First-principles data

compound & symmetry & system & theory & result & observed \\
\hline
trigonal MgLaNi₂P₂ & No. 164 & (11-20) biaxial strain, ε = -0.5% & LAK & computed band gap 0.00 eV & - \\
tetragonal ScZrN₂ & No. 123 & uniaxially strained by -0.5% along [110] & r²SCAN & lattice constant a 3.206 Å; lattice constant c 4.537 Å; density 5.848 g/cm³; mean distance to the nearest neighbour 2.260 Å; shortest distance from N to its first shell of neighbours 2.260 Å; longest distance from N to its first shell of neighbours 2.273 Å & - \\
TaB & Cmcm & -0.75% uniaxial strain along [001] & GGA-PBEsol & volume 11.1 Å³/atom & unstrained TaB (Cmcm): volume = 11.21 Å³/atom (diffraction) \\
Cd2Mg2S3Se & Pmm2 & - & WC & lowest optical phonon at the zone centre (negative if imaginary) 45.03 cm⁻¹ & - \\
tetragonal PbCd₃Se₄ & No. 121 & - & MS1 & volume 31.7 Å³/atom & - \\
cubic Co₂FeAl & No. 225 & - & r²SCAN & density of states within about 0.2 eV of the Fermi level 0.283 states/eV per atom; mean Fermi velocity 5.991 10⁵ m/s; spin polarisation near the Fermi level 32.32 %; largest spin moment on one atom 2.945 μB & CoFe0.5Al0.5 (Pm-3m): ordered moment = 2.68 μB (film, 10 nm, for Fe, 300 K, XMCD sum rules) \\
tetragonal CrWPt₁₀ & No. 139 & - & PBEsol+DMFT & largest lasting moment of a d shell in the paramagnet 1.172 μB; largest instantaneous moment of a d shell 2.311 μB; mass enhancement of the quasiparticles 1.258 & - \\
tetragonal Sr₂IrH₅ & No. 107 & - & SOGGA & formation energy -0.62 eV/atom & - \\